DFT results

We ran r2SCAN+D4 on LuLi2GaS4 [I-4] and found that its total (electronic + ionic) dielectric constant is 7.0. We ran DFT-LDA on Sn2PbSi [P-6m2] (same cell size and shape as Sn2GeSi) and found that its density of electronic states g(E) within roughly 0.2 eV on either side of the Fermi level is 0.149 states/eV per atom. We ran MS-PBEl on CsRbLa2O4 [P-6m2] and found that its theoretical E_gap is 3.46 eV. When CdScS2 [R-3m] is calculated with DFT-LDA, the density of electronic states g(E) within roughly 0.2 eV on either side of the Fermi level is 0.610 states/eV per atom, the ⟨vF⟩ is 3.428 10⁵ m/s, the Voigt–Reuss–Hill shear modulus is 31.63 GPa, the polycrystalline Young's modulus (Hill) is 81.56 GPa, the c11 is 125.1 GPa and the c12 is 39.56 GPa. We ran DFT-LDA on MgInBr2Cl [P4/mmm] (+2% uniaxial strain along [110]) and found that its atomic volume is 25.8 Å3/atom. We ran BEEF-vdW on PbGe3 [Cmcm] and found that its density of electronic states g(E) within roughly 0.2 eV on either side of the Fermi level is 0.140 states/eV per atom. We ran PET-OMat-S+D3(BJ) (machine-learned potential) on SrCdSSe [R3m] and found that its K0 is 58 GPa. We ran DFT (r2SCAN) on SrCr2C2 [I4/mmm] (+1% (001) biaxial strain, out-of-plane dimension fixed) and found that its density of electronic states g(E) within roughly 0.2 eV on either side of the Fermi level is 0.396 states/eV per atom, its spin polarization ratio near the Fermi energy is 20.53 %, its largest local spin magnetic moment μ_spin is 1.879 Bohr magnetons, its total energy per atom referenced to zero strain is 1.535 meV per atom and its half-trace of the in-plane stress tensor (compression negative) is 2.071 GPa. Experiment gives SrO (Fm-3m) a thermal conductivity of 10 W/(m K) (300 K). We ran DFT (r2SCAN) on SrO [P63/mmc] (remark: doubtful) and found that its isotropic average of the lattice thermal conductivity tensor at 300 K is 22.82 W/mK, its phonon thermal conductivity along the c-axis at 300 K is 32.53 W/mK and its average κL at 300 K (isotopically pure) is 22.94 W/mK. We ran MGGAC on VSe2 [R3m] (external pressure of 2 GPa) and found that its total magnetic moment per atom is 0.33 μB per atom. We ran SCAN on FeCoSi2 [P4/mmm] and found that its density of electronic states g(E) within roughly 0.2 eV on either side of the Fermi level is 0.362 states/eV per atom, its ⟨vF⟩ is 3.848 10⁵ m/s, its spin polarization ratio near the Fermi energy is 69.12 % and its largest local spin magnetic moment μ_spin is 0.650 Bohr magnetons. We ran DFT (r2SCAN) on NaZn2AlS4 [I-42m] and found that its lowest optical-branch frequency at the BZ center (negative for an imaginary mode) is 94.03 cm^-1, its ⟨ε∞⟩ is 4.591, its long-wavelength refractive index n∞ averaged over polarisation directions is 2.143 and its double refraction (ne − no) is -0.030. When Ti2MoRu [Fm-3m] is calculated with rSCAN, the theoretical E_gap is 0.00 eV. We ran SevenNet-l3i5 (machine-learned potential) on KMgTlF4 [I4mm] (remark: without LO-TO splitting) and found that its ω_max(Γ) is 419 cm^-1. When Zn2HfO4 [Imma] is calculated with SevenNet-l3i5+D3(BJ) (machine-learned potential), the lowest optical-branch frequency at the BZ center (negative for an imaginary mode) is 29.31 cm^-1. We ran r2SCAN+D3(BJ) on Ba5SSe4 [Immm] (remark: doubtful: it includes the strain energy of another functional's geometry) and found that its formation energy is -2.43 eV per atom.